Cd5S3Te2 in I-4m2, -1.5% uniaxial strain along [001]
functional: M11-L
calculated band gap: 1.2 eV
measured: CdS0.6Te0.4 (alloy): optical gap 1.54 eV (film, direct allowed transition, Tauc plot)

Co2HfSi2 in I4/mmm, +3.6% shear strain between [100] and [001]
functional: HISS
calculated band gap: 0.0 eV

orthorhombic SnO2 in No. 61, ε_biax = +1.5% in the (001) plane
functional: DFT-LDA
calculated band gap: 0.8 eV
measured: unstrained SnO2 (rutile, P42/mnm): band gap 3.5 eV

monoclinic Cs3La2ScS6 in No. 8
functional: HSE
calculated band gap: 3.3 eV

cubic B4As3N in No. 215
functional: PBEsol0
calculated band gap: 1.6 eV

monoclinic AgCuGa in No. 9
functional: HSE
calculated band gap: 0.0 eV

SrAg4In in F-43m
functional: r²SCAN
calculated band gap: 0.0 eV

ScIr2Pb in Fm-3m
functional: HSE
calculated band gap: 0.0 eV

orthorhombic LaYIn2O6 in No. 31
functional: HSE
calculated band gap: 4.3 eV

cubic ZrSi in No. 216
functional: WC
remark: doubtful: the gap is so narrow that the bands may be crossed or inverted
calculated band gap: 0.0 eV
measured: ZrSi (phase not stated): band gap 0 eV (metallic, no gap)

hexagonal PbSe in No. 186
functional: HSE12
calculated band gap: 0.5 eV
measured: PbSe (Fm-3m): band gap 0.27 eV (powder, diffuse reflectance)

orthorhombic WMoIrCo in No. 47, ε_biax = +2.4% in the (001) plane
functional: HSE
calculated band gap: 0.0 eV

tetragonal BeHg2Zn2Se5 in No. 119, under uniaxial strain of -2.4% in the [100] direction
functional: TASK
calculated band gap: 1.4 eV

LaLi2InO4 in P-3m1
functional: HSE
calculated band gap: 3.0 eV

rhombohedral Sr2RuGa in No. 160
functional: HSE
calculated band gap: 0.0 eV

tetragonal VNi2Zn in No. 123
functional: HSE
calculated band gap: 0.0 eV

tetragonal TlAlS2 in No. 119
functional: HSE
calculated band gap: 2.3 eV

monoclinic ordered In0.5Al0.5S in No. 5
functional: HSE
calculated band gap: 1.9 eV

orthorhombic BePbPAs in No. 24
functional: HSE
calculated band gap: 0.4 eV

monoclinic Y6Zn4AlGa in No. 12
functional: r²SCAN
calculated band gap: 0.0 eV

trigonal HfSeTe in No. 164
functional: HSE
calculated band gap: 0.0 eV

2H-BaNiO3, ε_biax = +0.75% in the (10-10) plane
functional: HSE12s
calculated band gap: 3.5 eV

tetragonal LaBiO2Te in No. 107
functional: HSE
calculated band gap: 1.4 eV

6H-ZnS, at a pressure of 3 GPa
functional: r2SCAN+D4
calculated band gap: 2.9 eV
measured: ZnS (6H, P63mc) at ambient pressure: band gap 3.84 eV